Sn2ScTaO6 in P4/mmm / SevenNet-0 (machine-learned potential) (remark: without LO-TO splitting) / highest Γ-point phonon frequency: 739 cm^-1
Si / DFT-r2SCAN (remark: without LO-TO splitting) / highest Γ-point phonon frequency: 518 cm^-1 [observed: highest zone-centre phonon 523 cm⁻¹ (298 K, Raman scattering)]
ordered InSe$_{0.5}$S$_{0.5}$ in R3m, no. 160 / PBEsol+D3(BJ) (remark: without LO-TO splitting) / highest Γ-point phonon frequency: 271 cm^-1
Na4IrO4 in I4/m, at 15 GPa / PET-OMAD-S (machine-learned potential) (remark: without LO-TO splitting) / highest Γ-point phonon frequency: 768 cm^-1
HfZrW2Mo2 in Imm2 / PET-MAD-S 1.6 (machine-learned potential) (remark: without LO-TO splitting) / highest Γ-point phonon frequency: 287 cm^-1
In3ScAl2N6 in P31m / PET-OMat-S (machine-learned potential) (remark: without LO-TO splitting) / highest Γ-point phonon frequency: 670 cm^-1
SnSi3Ge4 in P-4m2 / DFT-r2SCAN (remark: without LO-TO splitting) / highest Γ-point phonon frequency: 398 cm^-1
GaS in R3m / PET-MAD-S 1.6+D3(BJ) (machine-learned potential) (remark: without LO-TO splitting) / highest Γ-point phonon frequency: 365 cm^-1 [observed: GaS (3-layer polytype, R3m): highest zone-centre phonon 358.7 cm⁻¹ (nanostructure, Raman)]
InSb / PET-OMat-S+D3(BJ) (machine-learned potential) (remark: without LO-TO splitting) / highest Γ-point phonon frequency: 168 cm^-1 [observed: highest zone-centre phonon 184.8 cm⁻¹]
ordered HgS$_{0.5}$Se$_{0.5}$ in Cm, no. 8 / PET-OMAD-S (machine-learned potential) (remark: without LO-TO splitting) / highest Γ-point phonon frequency: 259 cm^-1
Pb$_{2}$HfTiO$_{6}$ in P4mm, no. 99 / DFT-PBEsol (remark: without LO-TO splitting) / highest Γ-point phonon frequency: 777 cm^-1
FePtNi$_{6}$ in P4/mmm, no. 123 / PET-OMat-S (machine-learned potential) (remark: without LO-TO splitting) / highest Γ-point phonon frequency: 273 cm^-1